Crystal & Space group & System & expt. & Functional & Result \\
\hline
Y2ScAlO6 & R-3 & - & - & DFT (PBE) & Debye temperature from elastic constants 578.5 K \\
tetragonal Y2Tl5In & I4/mmm & neutral vacant Tl site (VTl) (next to 2 In, 6 Tl and 4 Y), 32-atom host supercell & - & DFT (LDA) & DOS within ~0.4 eV of EF 0.540 states/eV per atom \\
rhombohedral bismuth telluride (Bi2Te3) & R-3m & sheet, 3 ML & Bi2Te3 (R-3m): ionisation energy = 5.3 eV (photoemission threshold) & r2SCAN+D3(BJ) & IP 5.0 eV \\
B1 lithium fluoride & - & - & electronic permittivity = 1.96, refractive index = 1.39 (visible spectrum) & r2SCAN+D3(BJ)-ATM & average high-frequency dielectric constant 1.998; polarization-averaged long-wavelength refractive index 1.413; Δn (ne − no) 0.000 \\